InGaSe2 [R3m] / LDA / average volume per atom 26 Å³/atom
ScBN2 [P-62m], with the lattice vectors of GaBN2 / rSCAN / computed minimum direct energy gap 1.013 eV
Mn2Fe2N [Pmma], +1.5% uniaxial strain parallel to [010] / MACE-MPA-0 (machine-learned potential) / average volume per atom 11 Å³/atom
K5NaSe3 [P-62m] / vdW-DF2 / average volume per atom 37 Å³/atom
NbWAl10 [R-3] / r2SCAN / ΔEf -0.2 eV/atom
NbMo2CrN4 [P2/m] / AM05 / electronic density of states near the Fermi level (within about 0.2 eV) 0.549 states/eV per atom / maximum atom-resolved spin moment 0.002 μB
Ga3AlAs4 [Amm2], uniaxial strain ∥ [001]: -4.5%, transverse dimensions constant / PBE / hole eff. mass (directional harmonic avg.) 0.105 m_e / strain energy per atom 15.96 meV atom⁻¹ / longitudinal stress in uniaxial tension (+) or compression (−) -4.784 GPa
KFeSe2 [C2/c], +1.5% biaxial strain parallel to (001), zero out-of-plane strain / PBEsol / average nearest-neighbor distance 2.569 Å / shortest Se–neighbor distance in the first coordination shell 2.312 Å / maximum first-shell Se–neighbour separation r_max 2.321 Å
Heusler Co2MnSi [Fm-3m] / PBE / ΔEf -0.4 eV/atom [expt.: formation enthalpy -169.6 kJ/mol (powder, 298 K, high-temperature direct synthesis calorimetry)]
HfSc3 [P-6m2] / r2SCAN / average volume per atom 24 Å³/atom
YbSi [Cmcm] / r2SCAN / maximum first-shell Si–neighbour separation r_max 2.425 Å
MgZnO2 [P3m1], +1.5% biaxial strain in the (0001) plane / LDA / computed minimum direct energy gap 1.813 eV [expt.: MgZnO2 (alloy, P63mc): band gap 4.5 eV (film)]
Ti2WMoC4 [C2/m] / PET-MAD-S 1.6 (machine-learned potential) / average volume per atom 10 Å³/atom
GeTa4C4Sn [Imm2] / PBE / computed bandgap energy 0.0 eV
Si2N2O [Cmc21], +1% uniaxial strain parallel to [001] / PET-OMat-S (machine-learned potential) / average volume per atom 12 Å³/atom [expt.: unstrained Si2N2O (Cmc21): volume 11.82 Å³/atom (diffraction)]
ZnSnN2 [P-6m2], uniaxial strain ∥ [1-100]: +2%, transverse dimensions constant / PBEsol (remark: doubtful) / electronic density of states near the Fermi level (within about 0.2 eV) 0.116 states/eV per atom
Co3O4 [Fd-3m], +4.5% (001) biaxial strain / RPBE (remark: doubtful) / average volume per atom 10 Å³/atom [expt.: unstrained Co3O4 (Fd-3m): volume 9.43 Å³/atom (301 K, diffraction)]
luzonite-type In3GaAs4 [P-43m], +1.5% (001) biaxial strain / PET-OMat-S (machine-learned potential) / average volume per atom 29 Å³/atom
Mn2SSe [R-3m], antiferromagnetic order between adjacent (0001) planes / r2SCAN (remark: doubtful: it includes the strain energy of another functional's geometry) / energy relative to the FM-initialized state -145.4 meV per Mn atom
Na2LiCrF6 [Fm-3m] / PBE+U / average volume per atom 12 Å³/atom
In2Ga6TeSe7 [P3m1], shear strain of +1.8% between the [1-100] and [0001] directions / HSE06@PBE / computed minimum direct energy gap 1.008 eV
KCo2Zn9 [P6/mmm] / MACE-MPA-0 (machine-learned potential) / average volume per atom 18 Å³/atom
KGaSnO4 [P63] / LDA (remark: doubtful) / hole eff. mass (directional harmonic avg.) 2.799 m_e
CsTlTiF6 [P3m1], -1% uniaxial strain along [11-20] / PET-OMat-S (machine-learned potential) / strain energy per atom 0.142 meV atom⁻¹ / longitudinal stress in uniaxial tension (+) or compression (−) -0.223 GPa